cadmium metastannate (CdSnO3) [R32, no. 155] | B3LYP | calculated largest gap near EF 2.293 eV | calculated E_LUMO − E_HOMO 2.293 eV; vs expt.: CdSnO3 (Pnma): optical gap 3.0 eV (at an unstated temperature)
GeBi2Te4 [R-3m, no. 166] | LDA | directionally averaged hole effective mass (harmonic mean) 0.099 m_e
ZrHf5CN5 [P1, no. 1], substitutional P on the C site, substitution level 1/4 | r²SCAN | density of states N(E) averaged over approximately EF ± 0.4 eV 0.293 states/eV per atom
ZnMgO2 [Cmmm, no. 65], neutral Zn monovacancy, 32-atom host supercell | r²SCAN | calculated largest gap near EF 2.507 eV | calculated E_LUMO − E_HOMO 0.000 eV; vs expt.: Mg0.5Zn0.5O (alloy): band gap 4.5 eV (film)
ZnCu2Zr3 [Fd-3m, no. 227], neutral O interstitial defect, 24-atom host supercell | LDA | density of states N(E) averaged over approximately EF ± 0.4 eV 0.943 states/eV per atom
SnSiO4 [Pmn21], (100) surface, 4.4 Å film | PBE | VBM depth below vacuum 6.98 eV
Bi2Sb2SeTe5 [Pm, no. 6] | r²SCAN+D3(BJ) (remark: doubtful) | directionally averaged hole effective mass (harmonic mean) 0.153 m_e
periclase (magnesium monoxide) | r²SCAN | unit cell dimension a 4.204 angstrom | volumetric mass density 3.602 g cm⁻³ | nearest-neighbor distance averaged over all atoms 2.102 angstrom | minimum nearest-neighbour distance 2.102 angstrom; vs expt.: a = 4.214 Å (300 K, diffraction), density 3.58 g/cm³ (magnesia)
wurtzite cadmium(II) telluride | HSE06 | calculated smallest valence-to-conduction band gap at the same k-point 1.466 eV; vs expt.: CdTe (P63mc): band gap 1.47 eV (film, UV-Vis absorption)
MgCdZn2S4 [R3m], (11-20) surface, 5.9 Å film | PBEsol | E_vac − E_CBM 3.60 eV
ZrHf2S4Te2, neutral Te antisite on the Hf site in a sheet, 36-atom host supercell | r²SCAN | VBM depth below vacuum 5.92 eV
Sc2OSeTe [R3m, no. 160] | PBEsol | density of states N(E) averaged over approximately EF ± 0.2 eV 0.172 states/eV per atom